Computed values

At the PBE level, wurtzite mercury selenide shows a cell volume per atom of 30.9 Å³ per atom. When HgSe (F-43m) is measured, the volume is 28.07 Å³/atom (diffraction).
According to MACE-MPA-0 (machine-learned potential), cadmium germanium nitride (CdGeN2) in R3m, rhombohedral has a cell volume per atom of 14.1 Å³ per atom.
At the PBE level, MoSiC2 in P-4m2, tetragonal shows a cell volume per atom of 11.9 Å³ per atom.
At the PBE+D3(BJ) level, demicheleite-(Cl) (bismuth sulfochloride) in Pnma, orthorhombic (-0.5% (001) biaxial strain) shows a cell volume per atom of 25.2 Å³ per atom. As measured, unstrained BiSCl (Pnma) has a volume of 25.79 Å³/atom (diffraction).
According to SevenNet-l3i5 (machine-learned potential), Ta2NbC3 in C2/m, monoclinic has a cell volume per atom of 11.3 Å³ per atom.
At the PET-OMAD-S (machine-learned potential) level, TiSn in P-6m2, hexagonal shows a cell volume per atom of 28.0 Å³ per atom.
According to PBEsol, CsSnIBr2 perovskite in P4/mmm, tetragonal (-1% uniaxial strain parallel to [110]) has a cell volume per atom of 41.1 Å³ per atom.
At the r2SCAN level, V6AlSb in P-6m2, hexagonal (at 7.5 GPa) shows a cell volume per atom of 14.0 Å³ per atom.
According to PBE, hcp nickel has a cell volume per atom of 10.9 Å³ per atom. As measured, Ni (Fm-3m) has a volume of 10.94 Å³/atom (diffraction).
At the MACE-MPA-0 (machine-learned potential) level, CoCu in P3m1, trigonal shows a cell volume per atom of 11.4 Å³ per atom.
At the PET-MAD-S 1.6 (machine-learned potential) level, Pd4Al3Si in R3, rhombohedral shows a cell volume per atom of 14.2 Å³ per atom.
At the PBEsol level, Sr4PtO6 in R-3c, rhombohedral (+1% uniaxial strain parallel to [1-100]) shows a cell volume per atom of 14.7 Å³ per atom. Measurements on unstrained Sr4PtO6 (R-3c) find a volume of 14.81 Å³/atom (diffraction).
At the rigid-ion Morse (force field) level, BaCaZr2O6 in P4/mmm shows a cell volume per atom of 14.4 Å³ per atom.
According to PBE, La2NiTiS6 in Fm-3m, cubic has a cell volume per atom of 20.0 Å³ per atom.
According to rigid-ion Morse (force field), Zr2TiSiO8 in Cmm2, orthorhombic has a cell volume per atom of 11.1 Å³ per atom.
At the PET-OMat-S (machine-learned potential) level, Mn4CoPtNi2 in P4mm, tetragonal shows a cell volume per atom of 12.9 Å³ per atom.